Calculated properties

When Ca6PdBi2 (No. 189) is calculated with DFT (PBEsol), the elastic constant C33 is 59.63 GPa, the elastic constant C44 is 21.56 GPa, the Poisson's ratio (Hill average) is 0.271, the longitudinal speed of sound in a polycrystal is 3.680 km/s, the transverse speed of sound in a polycrystal is 2.064 km/s and the elastic Debye temperature is 219.7 K.
We ran DFT (PBEsol) on the (110) surface of full-Heusler TiMn2Ge (6.1 Å slab) (remark: doubtful) and found that its work function is 4.57 eV.
When the (10-10) surface of LuCuAl (P-62m) (6.0 Å film) is calculated with r²SCAN+SOC (remark: doubtful), the density of states within about 0.2 eV of the Fermi level is 0.864 states/eV per atom.
When the (10-10) surface of Y6AlSb2 (P-62m) (7.1 Å film) is calculated with HSEsol, the calculated band gap is 0.00 eV.
When the (101) surface of Ti5Sb3 (No. 140) (4.8 Å slab) is calculated with DFT-LDA, the density of states within about 0.2 eV of the Fermi level is 1.267 states/eV per atom.
We ran HSE06 hybrid DFT on Sn substituting for As (site 4 of 4) in In3GaAs4 (Pm) (1 in 16) and found that its calculated gap between filled and empty levels is 0.000 eV.
We ran rVV10 on a neutral Mo-on-Te antisite (site 2 of 4) in TaMo3S4Te4 (Pm) (24-atom cell, from the pure elements) and found that its formation energy is 3.34 eV.
We ran r2SCAN meta-GGA on SrIn2SnO6 (No. 148) and found that its volume is 15.6 Å³ per atom.
When LiCdPSe4 (No. 82) is calculated with HISS+SOC, the calculated smallest direct gap is 3.583 eV.
We ran r²SCAN+SOC on the (001) surface of Fe4Pt3Pd2 (No. 12) (7.7 Å slab) and found that its density of states within about 0.2 eV of the Fermi level is 0.622 states/eV per atom, its largest spin moment on one atom is 3.413 μB and its largest orbital moment on one atom, in size is 0.126 μB.
We ran r2SCAN meta-GGA on an indium-on-gold substitution in NbAu2 (No. 191) (1 in every 18 substituted) (remark: doubtful) and found that its substitution energy is 0.61 eV.
We ran DFT (PBEsol) on the (100) surface of Ag2HgSiSe4 (No. 121) (11.7 Å slab) and found that its ionization energy is 5.86 eV.
We ran r2SCAN meta-GGA on the (101) surface of CaFe2Si2 (No. 139) (3.6 Å slab) and found that its magnetic moment is 0.79 μB per atom.
When a (001) slab of KNaZnSe2 (ca. 8 Å thick, in the ordered crystal's own setting, outermost Se sites occupied by S) is calculated with HSE06 hybrid DFT, the electron affinity is 2.14 eV.
When the (110) surface of FeP4 (No. 20) (8.9 Å slab) is calculated with r2SCAN meta-GGA, the ionization energy is 5.50 eV.
We ran DFT (PBEsol) on KNi2Sb2P2 (Immm) (remark: without LO-TO splitting) and found that its highest zone-center phonon is 427 cm⁻¹.
When the (11-20) surface of KScO2 (P63/mmc) (6.4 Å film) is calculated with DFT (PBEsol), the surface energy is 0.93 J/m².
When a neutral Ag vacancy in SrAgAl6 (P4/mmm) (32-atom cell) is calculated with vdW-DF2, the density of states within about 0.4 eV of the Fermi level is 0.295 states/eV per atom.
We ran DFT-LDA on Si substituting for Ga in InGaS3 (P61) (1 in 6) and found that its calculated widest gap near the Fermi level is 1.739 eV and its calculated gap between filled and empty levels is 0.000 eV. Measurements on undoped InGaS3 (P61) find a band gap of 2.73 eV (imaging spectroscopic ellipsometry).
We ran N12 on Cu2ZnSnSe3Te (No. 8) and found that its density of states within about 0.4 eV of the Fermi level is 0.157 states/eV per atom.
We ran SCAN+rVV10 on a neutral Te interstitial in Sc8As3Te3Se (R-3m) (30-atom cell, from the pure elements) (remark: doubtful: it includes the strain energy of another functional's geometry) and found that its formation energy is -3.53 eV.
We ran r2SCAN meta-GGA on BaIn (Cmcm) and found that its density of states within about 0.2 eV of the Fermi level is 0.308 states/eV per atom.
We ran DFT (PBEsol) on the (100) surface of MgMnPd6 (I4mm) (5.8 Å film) and found that its mean distance to the nearest neighbour is 2.685 Å, its distance between the film's outermost nuclei is 3.946 Å and its shortest distance between two atoms is 2.639 Å.
We ran HSE06 hybrid DFT on the (100) surface of TaCo5 (No. 65) (7.1 Å slab) (remark: doubtful: it includes the strain energy of another functional's geometry) and found that its surface energy is 1.80 J/m².